According to PBEsol+DMFT at 600 K, tetragonal Fe(BF₄)F (space group No. 85) (double counting: following, kelvin: 600) has a proportion of states on the magnetic ions at the poorer edge of the DMFT band gap, defined as 0 if the gap is absent or set by a broad band of 95 %.

According to r²SCAN+rVV10, monoclinic lithium carbonate (space group No. 8) has a V/N of 9.5 Å³/atom. When Li2CO3 (C2/c) is measured, the volume is 9.74 Å³/atom (diffraction).

At the r²SCAN+rVV10 level, Eu2(PO4)Cl (space group R3m) shows a V/N of 15.6 Å³/atom.

According to PBE, C14 ZrAl2 (space group P63/mmc) has a ΔE_f of -0.54 eV/atom. Measurements on it find a formation enthalpy of -168.9 kJ/mol, or -0.5835 eV/atom (C14 Laves, MgZn2 type (hP12), 298 K, solution calorimetry in liquid Al).